DFT results

1. FeOCl [Pca21]: r2SCAN+U volume 21.4 Å³ per atom [expt.: FeOCl (Pmmn): volume 16.47 Å³/atom (diffraction)]
2. Ag2InAs [P4/nmm]: r2SCAN+rVV10 net moment 0.00 μB per atom
3. PbO2 [Fm-3m]: the relaxation of a second structure type (r2SCAN) theoretical change of the functional's gap to the rutile form 0.00 eV, change of volume to the rutile form 12.5 %
4. CoSO4 [Cmcm]: r2SCAN+U density 3.84 g/cm³ [expt.: density 3.86 g/cm³ (α, 298 K, crystallographic)]